| Compound | Space group | Case | Method | Result | experiment |
|---|---|---|---|---|---|
| Cu (copper) | - | - | RPBE | mean atomic volume 12.5 Å^3/atom | volume = 11.58 Å³/atom (diffraction) |
| CoFe | No. 166 | at p = 7.5 GPa | PET-OMat-S (machine-learned potential) | mean atomic volume 10.0 Å^3/atom | CoFe (Pm-3m) at ambient pressure: volume = 11.66 Å³/atom (diffraction) |
| SnSi2O6 | No. 5 | -0.75% biaxial strain parallel to (001) | rigid-ion Morse (force field) | mean atomic volume 14.6 Å^3/atom | - |
| 10H-zinc sulfide | - | +1% biaxial strain parallel to (0001) | PET-MAD-S 1.6+D3(BJ) (machine-learned potential) | total energy per atom referenced to zero strain 1.869 meV/atom; average in-plane stress (tensile positive) 1.536 GPa | - |